cubic SZn by r²SCAN -> mean lattice thermal conductivity at 300 K 35.38 W/(m K), mean lattice thermal conductivity at 300 K with a single isotope of each element 39.90 W/(m K); vs experiment: thermal conductivity = 26.4 W/(m K) (zincblende, 273 K, mineral)
AsGaIn2Sb2 (P3m1, no. 156), under biaxial strain of -0.75% in the (0001) plane by GGA-PBEsol (remark: without LO-TO splitting) -> top optical phonon 214 cm-1
TiZrNi (I4mm) by GGA-PBEsol -> density of states within about 0.2 eV of the Fermi level 1.110 states/eV per atom, mean Fermi velocity 2.458 10⁵ m/s, shear modulus (Hill average) 44.93 GPa, Young's modulus (Hill average) 121.6 GPa, elastic constant C11 211.4 GPa, elastic constant C12 91.47 GPa
Si4Ta3Te4Zr (I4mm, no. 107) by SOGGA11 (remark: doubtful: it includes the strain energy of another functional's geometry) -> energy of formation -0.6 eV/atom
CGaHfTa (P-3m1, no. 164), under biaxial strain of +0.5% in the (11-20) plane by GGA-PBEsol (remark: without LO-TO splitting) -> top optical phonon 664 cm-1
Tl2Au4SbBi (Fmmm) by GGA-PBEsol -> volume 24 Å³/atom
Pd3S3Se2Te (Cm, no. 8) by r²SCAN+D3(BJ) -> density 6.796 g/cm³, mean distance to the nearest neighbour 2.474 Å, lattice constant a 11.56 Å, lattice constant b 3.710 Å, lattice constant c 7.995 Å, β of the conventional cell 92.93 °
Ta3W2 (I4/mmm, no. 139) by r²SCAN -> resistivity from phonons at 300 K (in the basal plane) 9.047 μΩ cm, resistivity from phonons at 300 K (along c) 14.23 μΩ cm, electron-phonon coupling constant λ 0.546, electrons' mean free path at 300 K 7.494 nm; vs experiment: Ta0.6W0.4 (alloy, Im-3m): resistivity = 31 μΩ cm (polycrystal, powder metallurgy, read from smoothed curve)
AlPd3Pt4 (I4/mmm, no. 139) by SevenNet-0 (machine-learned potential) -> energy of formation -0.4 eV/atom
Hf6N2O (P-31m), at 5 GPa by GGA-PBEsol -> density of states within about 0.2 eV of the Fermi level 0.662 states/eV per atom
RhSn2 (I4/mcm, no. 140) by MACE-MPA-0 (machine-learned potential) -> lowest optical phonon at the zone centre (negative if imaginary) 83.76 cm⁻¹
AlMgO4Sc (Imma, no. 74) by PET-MAD-S 1.6 (machine-learned potential) -> mean lattice thermal conductivity at 300 K 21.47 W/(m K), mean lattice thermal conductivity at 300 K with a single isotope of each element 21.62 W/(m K); vs experiment: AlMgO4Sc (R-3m): thermal conductivity = 4.2 W/(m K) (295 K, laser flash)